Sr5V2BiO10 (Cm) by PBE+U => largest spin moment on one atom 1.780 μB
GeSi2O6 (C2), +2% uniaxial deformation along [100] by rigid-ion Morse (force field) => lowest optical phonon at the zone centre (negative if imaginary) 122.0 cm⁻¹
Pb2HfSnO6 (P4/m), -2.25% (001) biaxial strain, out-of-plane dimension fixed by SevenNet-0 (machine-learned potential) => energy relative to the unstrained cell 15.58 meV/atom, mean in-plane stress, positive in tension -8.219 GPa
cubic BaZrO3, +0.75% [001]/[110] shear strain by PBE => electron effective mass 0.50 electron masses
MnFe2Ni9 (P4/mmm), +2.25% biaxial strain in the (001) plane by PBEsol => magnetic moment 1.2 μB per atom
L21 ScPd2In by PET-OMat-S (machine-learned potential) => shear modulus (Hill average) 31.97 GPa, Young's modulus (Hill average) 87.97 GPa, elastic constant C11 136.5 GPa, elastic constant C12 109.1 GPa, elastic constant C44 55.69 GPa, Poisson's ratio (Hill average) 0.376
RuCo3Si8 (C2/m) by PBE => density of states within about 0.4 eV of the Fermi level 0.407 states/eV per atom
BaAl2ZrO6 (R32), at 2 gigapascals by PBEsol => volume 11 Å³ per atom
InBN2 (P-6m2) by LDA => lowest optical phonon at the zone centre (negative if imaginary) -608.3 cm⁻¹
LuVO3 (Imma) by r2SCAN+rVV10 => density of states within about 0.2 eV of the Fermi level 0.370 states/eV per atom, spin polarisation near the Fermi level 100 %, largest spin moment on one atom 1.828 μB; vs experiment: LuVO3 (distorted perovskite, Pnma): ordered moment = 1.18 μB (for V, 4.2 K, neutron diffraction)
C15 YIr2 (Fd-3m), +0.5% biaxial strain in the (001) plane by PET-MAD-S 1.6 (machine-learned potential) => volume 18 Å³ per atom; vs experiment: unstrained YIr2 (Fd-3m): volume = 17.58 Å³/atom (diffraction)
Ge5Si3 (P3m1), at 2 gigapascals by MACE-MPA-0 (machine-learned potential) => volume 22 Å³ per atom
CsCrOF3 (Pbam) by r2SCAN => magnetic moment 0.0 μB per atom
Hf3Ti2Ga3 (P63/mcm) by PBEsol => density of states within about 0.4 eV of the Fermi level 0.865 states/eV per atom, spin polarisation near the Fermi level -4.57 %, largest spin moment on one atom 0.206 μB
B2S2Te (I41md) by HSE06 => computed smallest direct gap 2.713 eV
Mg3Cd2Zn3S8 (Cmm2), cell parameters taken from Mg3Cd2Zn3Se8 by PBE+D3(BJ) => hole mass (harmonic mean over directions) 0.463 m_e
LiMgSb (P4/nmm) by r2SCAN => elastic constant C33 75.52 GPa, elastic constant C44 36.49 GPa
PbZrO3 (Amm2), at 6 GPa by HSE06 => computed smallest direct gap 3.908 eV
Mg7SeTe6 (R-3m) by PBE => hole mass (harmonic mean over directions) 0.360 m_e
HfZrSnS6 (P3m1), at 2 gigapascals by PBE => lattice constant a 4.445 Å, lattice constant c 11.18 Å, density 5.044 g/cm³, mean distance to the nearest neighbour 2.623 Å, shortest distance from Sn to its first shell of neighbours 2.850 Å, longest distance from Sn to its first shell of neighbours 2.857 Å
Mg2ZrTiO6 (P4/mmm) by PBE0 => computed smallest direct gap 3.243 eV
BaSrHfTiO6 (Pmm2), -3% biaxial strain in the (001) plane by LDA => static dielectric constant 29
Mo2SSe3, 2D slab, uniaxial strain of +2% in the sheet plane, transverse to the shortest primitive vector by PBE+rVV10L => energy relative to the unstrained cell 4.060 meV/atom, uniaxial stress, positive in tension 2.117 N/m
NiRhZnSi (F-43m), at 6 gigapascals by PBE => density of states at the Fermi level 0.511 states/eV per atom, mean Fermi velocity 6.441 10⁵ m/s
Ba2PCl (R-3m), +4.5% uniaxial deformation along [1-100], cell otherwise fixed by LDA (remark: without LO-TO splitting) => highest zone-center phonon 214 cm⁻¹
CoAuSi2 (Pmn21), -3.6% uniaxial strain along [100] by PBE => longest distance from Si to its first shell of neighbours 2.698 Å, mean transverse strain 1.468 %
MgCd2ZnSe4 (Imm2) by revPBE => hole mass (harmonic mean over directions) 0.289 m_e
V2TaNbO8 (Pm), spin-restricted by LDA => volume 10 Å³ per atom
Mg2Zn3O5 (R3m), under biaxial strain of +0.8% in the (0001) plane by PBEsol => strain normal to the (0001) plane -0.615 %
PbGePAs (R3m) by LDA (remark: doubtful) => hole mass (harmonic mean over directions) 0.353 m_e
Mg2SSe (R3m) by MACE-MPA-0 (machine-learned potential) (remark: without LO-TO splitting) => highest zone-center phonon 316 cm⁻¹
GeSnSe4, 2D slab, cell parameters taken from ZrSnSe4 by PBEsol (remark: doubtful: the gap is so narrow that the bands may be crossed or inverted) => computed band gap 0.1 eV